First-principles data

[HSE06] CaMg4O5 (space group C2/m, monoclinic): mean atomic volume = 10 Å3/atom
[r²SCAN] KCuMgS2 (space group I-4m2): magnetization M = 0.0 μB/atom
[the RPA on formation and cohesion (on PBEsol's orbitals)] LiCaN (space group Pnma): RPA energy of formation ΔE_f = -0.70 eV per atom, cohesive energy in the random-phase approximation = 3.30 eV per atom; vs experiment: formation enthalpy = -217 kJ/mol (powder, high-temperature oxide melt drop solution calorimetry)
[PBE] V2O5 (space group I41, tetragonal): calculated VBM–CBM gap = 2.9 eV; vs experiment: V2O5 (orthorhombic Pmmn): optical gap = 2.08 eV (powder, 300 K, UV-vis diffuse reflectance)
[r²SCAN] NaCrHfTe4 (space group Cm, monoclinic): mean atomic volume = 31 Å3/atom
[PBE] La2CCl2 (space group P-3m1, trigonal): mean atomic volume = 29 Å3/atom
[r2SCAN+rVV10] CsRb2Au3P2 (space group R-3m): mean atomic volume = 29 Å3/atom
[r²SCAN] LiAgO2 (space group P42/mmc): energy above the convex hull of competing phases = -8 meV per atom
[r²SCAN] CaVS2 (space group R-3m): mean atomic volume = 19 Å3/atom
[G₀W₀@HSE06] calcite-type VBO3, start: HSE06: bandgap from single-shot GW on top of HSE06 = 3.68 eV, minimum spin-conserving direct band gap (HSE06+G0W0) = 3.74 eV, splitting between majority- and minority-spin conduction band edges in HSE06-based G0W0 = 1.09 eV, valence band edge spin splitting (HSE06+G0W0) = 2.16 eV
[r2SCAN with spin-orbit coupling] Rb2LiScSb2 (space group P-4m2, tetragonal): spin splitting at the top of the valence band with the r2SCAN meta-GGA = 155 meV, r2SCAN spin splitting at the conduction band minimum = 1 meV, valley splitting Δ_v of the valence band edge at the r²SCAN level = 155 meV
[r2SCANh] orthorhombic LiMgN: calculated VBM–CBM gap = 3.6 eV; vs experiment: LiMgN (alloy, Fm-3m): band gap = 3.3 eV